Benchmark for S (Pbcn)

### Volume
| source | value | notes |
|---|---|---|
| r2SCAN+D4 | 26.02 Å³/atom | calculated |
| experiment | 26.33 Å³/atom | diffraction |

### Density
| source | value | notes |
|---|---|---|
| r2SCAN+D4 | 2.05 g/cm³ | calculated |
| experiment | 2.016 g/cm³ | S20 |